C12H17IO3 [P21] / r2SCAN+rVV10 / average electron effective mass 4.60 m₀
Cu3Au8Zn2 [#65] / r²SCAN / average net Bader charge per Cu atom 0.36 e / average net Bader charge per Au atom -0.30 e / average net Bader charge per Zn atom 0.65 e
Sc2Pt2GaGe3 [#8] / r²SCAN / DOS at the Fermi level (SOC included) 0.22 per eV per atom
V3Mn2Rh [#123] / r²SCAN / reflectance dip wavelength 450 nm / reflectivity at the bottom of the spectral dip 48 %
RbNaPtP2 [#63] / r2SCAN+SOC / r2SCAN band gap with spin-orbit coupling 0.57 eV
Ca2Ag2Sn [C2/c] / r²SCAN / shear modulus G 20.1 GPa / Young's modulus E 53.4 GPa / ν 0.33 / ρ 5.57 g/cc / bulk modulus of elasticity 50.8 GPa / universal anisotropy index A^U 1.1
cubic boron arsenide [#216] / r2SCAN+SOC / r2SCAN band gap with spin-orbit coupling 1.31 eV; vs expt.: band gap 1.82 eV (cubic (zinc blende), single crystal, 300 K, UV-visible absorption)
Cu6ZnAl5 [#71] / r²SCAN / unscreened free-carrier plasma energy ħω_p 6.73 eV / smallest eigenvalue of the unscreened plasma frequency tensor 6.53 eV / lowest plasmon energy 16.01 eV / −ε′/ε″ (633 nm) 0.33 / solar absorptance αs (opaque) 29 % / visible light transmission (VLT) through a 10 nm film 11 %
Mg6AuIn [#187] / r²SCAN / closest Mg–Au contact distance 2.98 angstrom / nearest-neighbour spacing d(Mg–Mg) 2.98 angstrom / closest Mg–In contact distance 3.03 angstrom
CaPtGe [#44] / r²SCAN / L* value 81 / redness (a*) 0.00 / yellowness (b*) 15 / CIELAB chroma C* 15
BaY2Ge3O10 [#11] / r²SCAN / mean Bader atomic volume of barium 25.6 Å3 / mean Bader atomic volume of yttrium 12.9 Å3 / mean Bader atomic volume of germanium 7.8 Å3 / mean Bader atomic volume of oxygen 15.9 Å3
Zr8In2C3N3 [#164] / r²SCAN / N(EF) 0.25 per eV per atom